DFT results

At the HSEsol level, tetragonal ZrSiO4 (zirconium orthosilicate) [I41/amd, tetragonal] shows a calculated electronic band gap of 6.4 eV. Experimentally, ZrSiO4 (I41/amd) has a band gap of 7.1 eV (estimate from synchrotron-excited luminescence spectra).